## HfZrS2Se2, nanosheet
HSE03 results
computed minimum direct band gap: 1.266 eV

## CuAu-ordered GaInP2 in P-4m2
LDA results
computed minimum direct band gap: 0.929 eV
experiment: Ga0.5In0.5P (alloy, F-43m): band gap 1.98 eV

## Bi2Sb2Te3Se3, nanosheet
LDA results
computed minimum direct band gap: 0.776 eV

## monoclinic Y3Sc2InN6 in P2/m, +1.5% uniaxial strain along [100], other dimensions held
HSEsol results
computed minimum direct band gap: 1.552 eV

## monoclinic MgCd3Zn2O6 in Cm, +1.6% biaxial strain in the (001) plane
PBEsol0 results
computed minimum direct band gap: 2.345 eV

## tetragonal TiZrGe2O8 in I-4m2
PBEsol results
computed minimum direct band gap: 3.048 eV

## tetragonal AGS
HSE06@PBE results
computed minimum direct band gap: 2.025 eV
experiment: band gap 2.55 eV (chalcopyrite)

## trigonal ordered AlP0.5As0.5 in P3m1
HSE06@PBE results
computed minimum direct band gap: 2.632 eV

## BaSe3 in P-421m
HSE06 results
computed minimum direct band gap: 1.866 eV
experiment: smallest direct gap 1.7 eV (powder, optical absorption edge)

## rhombohedral ordered Mg0.5Zn0.5O in R-3m
LDA results
computed minimum direct band gap: 2.691 eV
experiment: Mg0.5Zn0.5O (alloy, P63mc): band gap 4.5 eV (film)

## InAlO3 in Cm, -1.5% uniaxial strain along [001]
r2SCAN results
computed minimum direct band gap: 2.360 eV

## monoclinic ordered Sn0.125Si0.375Ge0.5 in Pm
HSE06 results
remark: doubtful: the step to a band edge, which was taken from another method's bands, may not hold here
computed minimum direct band gap: 0.353 eV